We ran r2SCAN on GaAg₂BSe₄ [I4̄] and found that its magnetization M is 0.0 μB/atom.
We ran r2SCAN+rVV10 on Sc₂GeO₂ [I4/mmm] and found that its mean atomic volume is 16 A^3/atom.
When AlSiS [R3̄m] is calculated with HSE06, the computed VBM–CBM gap is 1.6 eV.
When MgSeO₃ [C2/c] is calculated with HSE06, the computed VBM–CBM gap is 5.7 eV.
When a (201)-oriented surface of ThTb₃N₄ [Cmmm] (sites: 1) is calculated with RPA, on RPBE's structures, the ΔE_H* (RPA) is -0.21 eV.
When a (012)-oriented surface of Ni₅Co₃ [P2/m] is calculated with RPBE, the RPBE ΔE_ads(*H) is -0.40 eV.
Experimentally, Fe2Si (phase not stated) has a density of 7 g/cm³. We ran r2SCAN on Fe₂Si [P3̄m1] and found that its volumetric mass density is 7.35 g/cm3, its E_hull (compound itself excluded from the hull) is 28 meV atom⁻¹, its energy of cohesion is 4.87 eV atom⁻¹ and its Fermi-level density of states is 0.27 per eV per atom.
When ZnNiGeO4 [P4122] is calculated with HSE06, the magnetization M is 0.0 μB/atom.
We ran r2SCAN+U on Mn₁₁Cu₇O₂₄ [P1] and found that its maximum magnetic moment on an individual atom is 3.46 μ_B, its saturation magnetic polarisation Js is 0.96 T, its abs(P(EF)) is 100 % and its energy change from FM to the most stable non-FM ordering is -13 meV per magnetic atom.
When a (230)-oriented surface of Zn₃HgTe₄ [Pmn2₁] is calculated with r2SCAN, the surface formation energy is 0.2 J m⁻².
When La3Ni2O7 [Cmcm] is calculated with r2SCAN, the magnetization M is 0.0 μB/atom.
Measurements on SiC (P63mc) find a band gap of 3.02 eV (6-layer polytype, an indirect gap, less the exciton's binding energy, at 4.2 K, by photoluminescence). Measurements on SiC (cubic, F-43m) find a smallest direct gap of 6.0 eV (300 K). When moissanite-6H (SiC) is calculated with QSGW with the vertex, the bandgap Eg (QSGW + vertex) is 3.46 eV and the vertex-corrected QSGW direct band gap is 4.65 eV.